TaNbN (P3m1), -0.5% uniaxial strain along [0001]
functional: RPBE
density of states within about 0.2 eV of the Fermi level: 0.371 states/eV per atom
mean Fermi velocity: 6.466 10⁵ m/s

Sr2HfPbO6 (P4/mmm)
functional: MACE-MPA-0+D3(BJ) (machine-learned potential)
lowest optical phonon at the zone centre (negative if imaginary): -87.35 cm⁻¹

In5N4As (Imm2)
functional: PET-MAD-S 1.6 (machine-learned potential)
remark: without LO-TO splitting
top optical phonon: 554 cm-1

Ge5Si (Imm2), -3% [100] uniaxial strain
functional: GGA-PBEsol
volume: 22.0 Å³/atom

6H-SiC (P63mc), +4.5% biaxial strain in the (0001) plane
functional: GLLB-SC
mean electron mass: 0.42 m_e
experimental value: unstrained SiC (6H, P63mc): electron mass 0.69 m_e

cubic calcium stannate
functional: GW (G₀W₀@PBEsol)
calculated band gap: 3.42 eV
experimental value: CaSnO3 (Pnma): band gap 4.4 eV (powder, diffuse reflectance)

Al2CS (P3m1), under biaxial strain of -2.4% in the (11-20) plane
functional: SCAN
remark: doubtful
hole mass (harmonic mean over directions): 0.548 m_e

Ge3Si (P3m1), +2.4% biaxial strain in the (0001) plane
functional: GGA-PBEsol
volume: 23.0 Å³/atom